Computed values

Sr2Pt4ZnGe3 (P-4m2) was studied in DFT (r2SCAN), where its hyperbolic spectral bandwidth Δ(ħω) equals 0.00 eV and its mean ε2 over 800–2500 nm (interband only, no Drude term) equals 34.

Within DFT (r2SCAN), Ag2K2GeS4 (#70) is found to have a mean Bader effective charge QB of K of 0.84 e, a mean Bader effective charge QB of Ag of 0.35 e, a mean Bader effective charge QB of Ge of 1.37 e and a mean Bader effective charge QB of S of -0.94 e.

Within DFT (r2SCAN), AlY2Ge2 (#127) is found to have a Drude plasma energy ħΩ_p of 3.18 eV, a vF,rms of 4.49 ×10⁵ m/s, an interconnect figure of merit ρλ of 23.6 ×10⁻¹⁶ Ω m², a minimum plasma frequency of 2.96 eV, a max. plasma freq. of 3.59 eV and a ρ × λ (best axis) of 19.5 ×10⁻¹⁶ Ω m².

ZnLaPO (#129) was studied in DFT (r2SCAN), where its number of electrons in occupied 5d states per La atom equals 1.4, its band center ε_5d − E_VBM of occupied La states equals -3.81 eV, its number of electrons in occupied 4f states per La atom equals 0.2, its band center ε_4f − E_VBM of occupied La states equals -2.82 eV, its number of electrons in occupied 3d states per Zn atom equals 10 and its band center ε_3d − E_VBM of occupied Zn states equals -7.24 eV.

Within DFT (r2SCAN), Au3AgMg5 (#193) is found to have an interband ε2 at 3 eV of 5.3 and an interband ε2 at 5 eV of 3.2.

Bi2Te3 (#164) was studied in r2SCAN+rVV10, where its K/μ equals 1.97, its longitudinal elastic wave velocity (vl) equals 2.52 km/s, its transverse sound velocity equals 1.39 km/s, its vm equals 1.55 km/s, its T_Debye equals 140 K and its glass limit of κ_lat equals 0.27 W/m-K. Experiment gives Bi2Te3 (R-3m) a longitudinal speed of sound of 2.8 km/s (polycrystal, 300 K, resonant ultrasound), a transverse speed of sound of 1.55 km/s (polycrystal, 300 K, resonant ultrasound), a mean speed of sound of 1.778 km/s (continuous-wave resonance) and a Debye temperature of 155 K (calorimetric, low-temperature limit).

CrVP (#189) was studied in DFT (r2SCAN), where its average Bader volume of V equals 9.5 Å³, its average Bader volume of Cr equals 10.3 Å³ and its average Bader volume of P equals 15.6 Å³.

CdGe(PO4)2 (C2/m) was studied in DFT (r2SCAN), where its E_hull equals 8 meV atom⁻¹, its cohesive energy of the solid equals 4.98 eV/atom and its density equals 4.56 g/cm³.

Within DFT (r2SCAN), Al2CuPd (#225) is found to have an interband ε2 at 3 eV of 14 and an interband ε2 at 5 eV of 5.6.

Sc3BS6 (#36) was studied in DFT (r2SCAN), where its me* equals 1.00 m_e.

VMn5O8 (#12) was studied in r2SCAN+U, where its average Bader volume of Mn equals 9.3 Å³, its average Bader volume of V equals 7.6 Å³ and its average Bader volume of O equals 13.5 Å³.

NiCu5Zn2 (Pbam) was studied in DFT (r2SCAN), where its C_abs/V of a small sphere in water (400–700 nm) equals 22 μm²/μm³ and its C_abs/V of a small sphere in water (700–1350 nm) equals 3.3 μm²/μm³.

C13H10Br2N2O (#18) was studied in r2SCAN+rVV10, where its E_hull equals 280 meV atom⁻¹, its cohesive energy of the solid equals 5.05 eV/atom and its density equals 1.98 g/cm³.

Within r2SCAN+U, MgFe3(PO4)3 (P1) is found to have a ΔHf of -2.27 eV/atom.

Within DFT (r2SCAN), AgBi6O20P4 (#2) is found to have a valence band edge splitting ΔEv between spin channels of 0.24 eV and an opposite-spin CBM relative to the overall CBM of 3.12 eV.

Zn4Cu2Ni3 (#12) was studied in DFT (r2SCAN), where its theoretical VBM–CBM gap equals 0.00 eV.

Zr3HgRb2O8 (#160) was studied in DFT (r2SCAN), where its number of electrons in occupied 4p states per Rb atom equals 6.0, its band center ε_4p − E_VBM of occupied Rb states equals -9.20 eV, its number of electrons in occupied 5d states per Hg atom equals 9.8, its band center ε_5d − E_VBM of occupied Hg states equals -5.12 eV, its number of electrons in occupied 4d states per Zr atom equals 1.8 and its band center ε_4d − E_VBM of occupied Zr states equals -2.76 eV.

FeBaBP2O9 (#2) was studied in r2SCAN+U, where its energy offset ΔE to the next same-spin valence band equals 0.00 eV.

RhPd2O4 (#12) was studied in DFT (r2SCAN), where its magnetic moment per atom equals 0.14 μB per atom.

GaV3 (#63) was studied in DFT (r2SCAN), where its Drude plasma energy ħΩ_p equals 2.04 eV, its vF,rms equals 2.14 ×10⁵ m/s, its interconnect figure of merit ρλ equals 26.5 ×10⁻¹⁶ Ω m², its minimum plasma frequency equals 1.96 eV, its max. plasma freq. equals 2.17 eV and its ρ × λ (best axis) equals 23.5 ×10⁻¹⁶ Ω m².

Within DFT (r2SCAN), Co2As (#189) is found to have a worst-axis ρ0λ of 80.9 ×10⁻¹⁶ Ω m² and a degree of transport spin polarisation of 57 %.

HgCs2Cl4 (#62) was studied in r2SCAN+rVV10, where its average volume per atom equals 34.4 Å3/atom. Measurements on it find a volume of 35.14 Å³/atom (diffraction).

Within r2SCAN+rVV10, Sb8Se9 (#166) is found to have a DOS at the Fermi level of 0.025 per eV per atom.

TiZrO4 (#65) was studied in DFT (r2SCAN), where its principal component of the electric field gradient at the zirconium site equals -4.81 ×10²¹ V/m², its ηQ(Zr) equals 0.18, its magnitude of e²qQ/h at the Zr site equals 20.5 MHz, its frequency of the uppermost Zr NQR line equals 6.10 MHz, its principal component of the electric field gradient at the titanium site equals 4.00 ×10²¹ V/m² and its ηQ(Ti) equals 0.11.